{"compound": "Zn3Ni2Ge", "space_group": "Fd-3m, no. 227", "method": "r2SCAN meta-GGA", "volume [Å³ per atom]": 13.0}
{"compound": "TaS2Cl2", "space_group": "Fddd, no. 70", "method": "r2SCAN meta-GGA", "calculated density [g/cm3]": 4.81, "E_compound − E_competing phases [meV atom⁻¹]": 41, "E_coh [eV per atom]": 4.47}
{"compound": "AuBiO2", "space_group": "Pnma, no. 62", "method": "r2SCAN meta-GGA", "bulk modulus K [GPa]": 63}
{"compound": "BiLu2O3Cl3", "space_group": "P21/m, no. 11", "method": "PBE0", "computed smallest direct gap [eV]": 6.31, "calculated density [g/cm3]": 6.46}
{"compound": "(0001)-oriented Hf6In3N4 surface", "space_group": "P-6m2, no. 187", "method": "r2SCAN meta-GGA", "work function φ [eV]": 3.96}
{"compound": "AgLa2CsSe4", "space_group": "R3m, no. 160", "method": "r2SCAN+rVV10", "net magnetization [μB per atom]": 0.00}
{"compound": "Pb4GaInCu2", "space_group": "Ima2, no. 46", "method": "r2SCAN meta-GGA", "volume [Å³ per atom]": 23.6}
{"compound": "Sc3Pd4Na3Te14", "space_group": "R3m, no. 160", "method": "r2SCAN+rVV10", "bulk modulus K [GPa]": 45}
{"compound": "roquesite (copper indium sulfide)", "expt.": "band gap 1.53 eV (chalcopyrite, single crystal, 300 K, spectroscopic ellipsometry)", "method": "HSE06 hybrid DFT", "computed energy band gap [eV]": 1.20}
{"compound": "Zn5Ga16Si3As24", "space_group": "P2", "method": "r2SCAN meta-GGA", "G-modulus [GPa]": 40, "elastic modulus (E) [GPa]": 100}
{"compound": "(0001)-oriented Yb2Sr3As3 surface", "space_group": "P63/mcm, no. 193", "method": "r2SCAN meta-GGA", "Ead (intact NH3, r2SCAN) [eV]": -0.92}
{"compound": "Cr3CoCl12", "space_group": "P2, no. 3", "method": "r2SCAN+U+rVV10", "remark": "the magnetic order is undecided", "net magnetization [μB per atom]": 0.56}
{"compound": "tetragonal barium cyanamide", "method": "HSEsol", "net magnetization [μB per atom]": 0.00}
{"compound": "(001)-oriented Mo3Ge2Si4 surface", "space_group": "I4/mmm, no. 139", "method": "r2SCAN meta-GGA", "work function φ [eV]": 4.52}
{"compound": "GaOHF2", "space_group": "Pnma, no. 62", "method": "r2SCAN meta-GGA", "enthalpy of formation [eV per atom]": -2.23}
{"compound": "Ag11V12O36", "space_group": "C2", "method": "r2SCAN+U", "remark": "the magnetic order is undecided", "net magnetization [μB per atom]": 0.02}
{"compound": "Mg2Ir5BeB2", "space_group": "P4/mbm", "system": "(100) surface", "method": "r2SCAN meta-GGA", "surface energy γ [J/m²]": 2.36}
{"compound": "Cd2(C4H3O2N2)2(C2O4)·2H2O", "space_group": "P21/c, no. 14", "method": "r2SCAN+rVV10", "G-modulus [GPa]": 13, "elastic modulus (E) [GPa]": 34}
{"compound": "Cd4Te2SeS", "space_group": "Pm, no. 6", "method": "HSE06 hybrid DFT", "computed smallest direct gap [eV]": 0.98, "computed Eg^SOC [eV]": 0.69}
{"compound": "inverse spinel magnesium orthotitanate", "space_group": "Imma, no. 74", "expt.": "Mg2TiO4 (Fd-3m): formation enthalpy -2164 kJ/mol (298 K)", "method": "DFT (PBEsol)", "enthalpy of formation [eV per atom]": -2.93}
{"compound": "(10-11)-oriented WSnNaCs4O3F9 surface", "space_group": "R3m, no. 160", "method": "r2SCAN meta-GGA", "surface energy γ [J/m²]": 0.31}
{"compound": "NiBe15Se16", "space_group": "C2/m, no. 12", "method": "r2SCANh", "computed energy band gap [eV]": 1.03}
{"compound": "NbZr2Ge2", "space_group": "Immm, no. 71", "method": "r2SCAN meta-GGA", "bulk modulus K [GPa]": 141}
{"compound": "CuPt-ordered Ga2SbAs", "method": "r2SCAN+rVV10", "volume [Å³ per atom]": 25.5}
{"compound": "Si2OCl6", "space_group": "C2/c", "method": "r2SCAN+rVV10", "enthalpy of formation [eV per atom]": -1.74}
{"compound": "Zn3Pt", "space_group": "P63/mmc, no. 194", "method": "r2SCAN meta-GGA", "bulk modulus K [GPa]": 146}
{"compound": "In8SbP7", "space_group": "F-43m, no. 216", "method": "r2SCAN+rVV10", "net magnetization [μB per atom]": 0.00}
{"compound": "Zn3Li4S5", "space_group": "R3m, no. 160", "method": "r2SCAN meta-GGA", "enthalpy of formation [eV per atom]": -1.20}
{"compound": "Cd2TeS", "space_group": "Pmc21, no. 26", "method": "QSGW with the vertex", "fundamental gap from vertex-corrected quasiparticle self-consistent GW [eV]": 1.48, "smallest direct gap in vertex-corrected quasiparticle self-consistent GW [eV]": 1.48}
{"compound": "eta-carbide-type Ir2Ti4O", "method": "r2SCAN meta-GGA", "calculated density [g/cm3]": 10.04, "E_coh [eV per atom]": 6.55, "DOS(EF) [per eV per atom]": 0.862}
{"compound": "Nb2Zr2NaGe2O", "space_group": "P4/nmm, no. 129", "method": "r2SCAN meta-GGA", "G-modulus [GPa]": 46, "elastic modulus (E) [GPa]": 122}
{"compound": "V6Mg5Ca4O24", "space_group": "I4122, no. 98", "method": "HSE06 hybrid DFT", "net magnetization [μB per atom]": 0.00}